Simulation summary

- face-centered cubic Ba: DFT-PBEsol volume 58.4 Å^3/atom [measured: Ba (Im-3m): volume = 62.50 Å³/atom (5 K, diffraction)]
- Si₂As₂O [Cmc2₁]: DFT-PBEsol ρ 3.733 g/cc, mean nearest-neighbour (NN) spacing 1.944 Å, a-axis length 10.40 Å, unit-cell edge length b 6.313 Å, lattice constant c 6.018 Å, average nearest-neighbor distance at the 3-coordinate As site 2.373 Å
- MgCl₂ [P4₂/mnm]: DFT-PBEsol ρ 2.440 g/cc, mean nearest-neighbour (NN) spacing 2.479 Å, a-axis length 5.914 Å, lattice constant c 3.704 Å, average nearest-neighbor distance at the 3-coordinate Cl site 2.497 Å [measured: MgCl2 (hexagonal, R-3m): density = 2.325 g/cm³ (observed)]
- Mg₃PbS₄ [Pm3̄m]: DFT-r2SCAN volume 20.4 Å^3/atom